{"formula": "SrPtAs2", "sg": "P2/m", "xc": "HISS", "DOS within ~0.2 eV of EF [states/eV per atom]": 0.070, "Hill shear modulus [GPa]": 33.44, "Young's modulus E in the Hill approximation [GPa]": 85.85, "Hill-averaged Poisson ratio": 0.284, "longitudinal sound velocity vl (polycrystalline) [km/s]": 3.811, "transverse sound velocity vt of the polycrystalline aggregate [km/s]": 2.094}
{"formula": "Mg2Zn5Se7", "sg": "R3m", "xc": "DFT (PBEsol)", "lowest ω_opt(Γ) (< 0 if imaginary) [cm-1]": 24.53, "average electronic part of the relative permittivity": 6.507, "isotropic average of the lattice thermal conductivity tensor at 300 K [W/mK]": 9.622, "κ_lat ⊥ c at 300 K [W/mK]": 10.80, "phonon thermal conductivity along the c-axis at 300 K [W/mK]": 7.269, "mean phonon thermal conductivity κph at 300 K, excluding phonon-isotope scattering [W/mK]": 10.04}
{"formula": "Na8SF6", "sg": "R-3", "case": "on the lattice of Ag8SF6", "xc": "DFT (r2SCAN)", "lowest ω_opt(Γ) (< 0 if imaginary) [cm-1]": 37.19}
{"formula": "MgPbAsP", "sg": "I2_12_12_1", "xc": "DFT (PBEsol)", "bulk modulus B0 [GPa]": 49}
{"formula": "ScNi4Au", "sg": "F-43m", "case": "uniaxial strain ∥ [111]: +3.6%", "xc": "r²SCAN+SOC", "DOS within ~0.2 eV of EF [states/eV per atom]": 0.961, "E(ε) − E(0) [meV per atom]": 11.30, "uniaxial tensile stress (negative in compression) [GPa]": 7.820}
{"formula": "Be3HgTe4", "sg": "P-43m", "xc": "SCAN0", "theoretical electronic band gap [eV]": 2.4}
{"formula": "Sc3Sb", "sg": "Pm-3n", "xc": "PET-MAD-S 1.6 (machine-learned potential)", "lowest ω_opt(Γ) (< 0 if imaginary) [cm-1]": 93.36}
{"formula": "CdSnZn2Te4", "sg": "I-4", "case": "[001] axis strained by +1.5%, remaining dimensions unchanged", "xc": "GW (G₀W₀@HSE06)", "theoretical electronic band gap [eV]": 1.2}
{"formula": "ordered Mg0.5Zn0.5S0.75Te0.25", "sg": "P3m1", "case": "at 2 GPa", "xc": "hybrid DFT (HSE06)", "remark": "without LO-TO splitting", "highest phonon wavenumber at q = 0 (without LO–TO splitting) [cm-1]": 417}
{"formula": "Ti3Ga", "sg": "Pm-3n", "observed": "Ti3Ga (P63/mmc): volume 16.54 Å³/atom (diffraction)", "xc": "SCAN", "V/N [Å3/atom]": 16}
{"formula": "LaCu2Zn2B", "sg": "P4/mmm", "xc": "hybrid DFT (HSE06)", "V/N [Å3/atom]": 16}
{"formula": "BaAg3Pb", "sg": "Fmm2", "xc": "optPBE-vdW", "DOS within ~0.4 eV of EF [states/eV per atom]": 0.484}